First-principles data

PBE run on LiNa2Te3(100) surface [No. 63], 7.0 Å thick finished: calculated band gap = 0.00 eV
LDA run on α-PbO2-type stannic oxide(001) surface [No. 60], 7.9 Å thick finished: ionization potential = 7.44 eV [measured: SnO2 (rutile, P42/mnm): ionisation energy = 8.5 eV]
PBEsol run on ordered Mg0.75Zn0.25Se0.75S0.25 [No. 123] (remark: doubtful: the cell and its end members may not have kept one structure) finished: energy of mixing from Mg3ZnS4 and Mg3ZnSe4 in the Pm-3m structure = 18.98 meV/atom
PBE run on AlNbRu2(110) surface [No. 123], 6.6 Å thick finished: density of states within about 0.2 eV of the Fermi level = 0.792 states/eV per atom
PBEsol run on ordered Mo0.5W0.5O3 [No. 99], neutral V_O (next to 1 W), 32-atom simulation cell, with respect to the elemental phases finished: formation energy = 3.34 eV
PET-OMat-S (machine-learned potential) run on CsCuO(100) surface [No. 63], 5.9 Å thick finished: surface energy = 0.18 J/m2
PET-OMat-S (machine-learned potential) run on CoAgAl2 [P4/mmm], Cu substituting for Ag, under -3% of biaxial strain in the (001) plane (on the ordered crystal's own axes), 1 in 8 finished: substitution energy = -0.17 eV
PBE run on PtSiZr [No. 62] finished: lattice constant a = 6.651 Å, lattice constant b = 3.924 Å, lattice constant c = 7.607 Å [measured: a = 6.597, b = 3.902, c = 7.54 Å (295 K, diffraction, on the paper's own axes)]
r2SCAN run on Bi2O6Zn [No. 31] finished: volume = 13.3 Å³/atom
PBE run on ordered Sn0.5Ge0.5(10-10) surface [No. 194], 17.8 Å thick (remark: doubtful) finished: surface energy = 0.35 J/m2
LDA run on AgAsFe(001) surface [No. 129], 6.1 Å thick (remark: doubtful) finished: work function = 3.93 eV
LDA run on indium(III) phosphide finished: lattice constant a = 5.833 Å, density = 4.878 g/cm³, mean distance to the nearest neighbour = 2.526 Å, mean distance from P to its 4 nearest neighbours = 2.526 Å [measured: a = 5.869 Å (zincblende, table headed low temperature), density = 4810 kg/m³ (zincblende, 298 K)]